First-principles data

- Ta2NbCo6Cu3 (space group Immm, orthorhombic): DFT-PBEsol theoretical electronic band gap 0.00 eV
- La3Bi6SbAs2 (space group C2/m), +1% biaxial strain in the (010) plane, other dimensions held: HISS+SOC theoretical electronic band gap 0.00 eV
- Hf3Ge (space group Pm-3m, cubic): vdW-DF-C09 theoretical electronic band gap 0.00 eV; vs observed: Hf3Ge (P42/n): band gap 0 eV (metallic, no gap)
- RbCu3OSe (space group P3m1, trigonal): rev-vdW-DF2 theoretical electronic band gap 1.04 eV